Calculated properties

RbCdCl3 in P6_3/mmc | r2SCAN | average volume per atom: 29 Å³ per atom [lab value: RbCdCl3 (Pnma): volume 26.90 Å³/atom (diffraction)]
BaCaIrAgN in Imma | r2SCAN-L | formation energy from the elements: -0.5 eV atom⁻¹
tetragonal BiOCl | r2SCAN+D4 | average volume per atom: 19 Å³ per atom [lab value: volume 18.59 Å³/atom (diffraction)]
CuAu2AsTe4 in I-42m | HSE06 (remark: without LO-TO splitting) | top zone-centre optical mode: 200 cm⁻¹
In2Al3As3P2 in R3m, -1% biaxial strain in the (0001) plane | r2SCAN | computed electronic band gap: 1.7 eV
ordered Sr2Sn0.5Ge0.5O4 in C2/m | RS-DDH | computed smallest direct gap: 5.455 eV
ordered Ca2Mg0.5Zn0.5PAs in Cm | PBEsol | electron effective mass: 0.33 mₑ
V3Ru in Fm-3m | LAK | average DOS within approximately ±0.2 eV of the Fermi level: 0.603 states/eV per atom | average Fermi velocity: 4.410 10⁵ m/s
Rh2Co3Ni in C2/m | SevenNet-l3i5 (machine-learned potential) | lowest zone-center optical phonon frequency (negative if imaginary): 97.46 cm⁻¹
CsRb2BiF6 in R3 | PBEsol+D3 | electron effective mass: 2.06 mₑ
AgB in R-3m | PBEsol (remark: doubtful) | average Fermi velocity: 7.603 10⁵ m/s
ordered Hf0.5Ti0.5GeSi in C2 | HSE06 (remark: doubtful: it includes the strain energy of another functional's geometry) | formation energy from the elements: -0.5 eV atom⁻¹
In3PBi2 in P3m1 | PET-MAD-S 1.6 (machine-learned potential) | arithmetic mean of the Voigt and Reuss shear moduli: 18.90 GPa | isotropic Young's modulus in the Voigt–Reuss–Hill (VRH) scheme: 49.03 GPa | single-crystal elastic constant C11: 67.78 GPa | single-crystal elastic constant C12: 27.57 GPa | single-crystal elastic constant C13: 24.16 GPa | single-crystal elastic constant C33: 75.48 GPa
Sn7C in P-43m, +3% shear deformation between [001] and [110] | PET-MAD-S 1.6 (machine-learned potential) | strain energy per atom: 2.290 meV/atom | shear component of the stress tensor: 0.801 GPa
TlCoCl3 in P6_3/mmc, -1.6% isotropic strain within the (10-10) plane | PET-OMat-S (machine-learned potential) | strain energy per atom: 1.641 meV/atom | mean in-plane stress (negative in compression): -0.687 GPa
Ti2Pt3 in C2/m | PBEsol | formation energy from the elements: -0.9 eV atom⁻¹